Calculated properties

orthorhombic AuS₂I (Pnnm) was studied in r2SCAN+D4, where its mean atomic volume equals 27.5 Å³/atom.
Within PBE+U, monoclinic Rb₂MnO₃ (C2/c) is found to have a mean atomic volume of 18.4 Å³/atom.
Within r2SCAN meta-GGA, monoclinic RhO(OH) (P2₁/c) is found to have a mean atomic volume of 8.2 Å³/atom.
Within GGA-PBE, monoclinic Co₂SnO₅(OH) (Cm) is found to have a mean atomic volume of 10.9 Å³/atom.
hexagonal CsSbF₆ (P6₃22) was studied in r2SCAN meta-GGA, where its mean atomic volume equals 24.7 Å³/atom. Experimentally, CsSbF6 (R-3) has a volume of 18.62 Å³/atom (diffraction).
Within GGA-PBE, Cr2(CN2)3 (C2/m) is found to have a mean atomic volume of 11.3 Å³/atom.
K2MnS2 (Ibam) was studied in r2SCAN meta-GGA, where its mean atomic volume equals 26.7 Å³/atom. Experimentally, it has a volume of 27.06 Å³/atom (diffraction).
Within r2SCANh, La2MoO6 (I-42m) is found to have a mean atomic volume of 16.5 Å³/atom. In experiments on it, the volume is 14.85 Å³/atom (diffraction).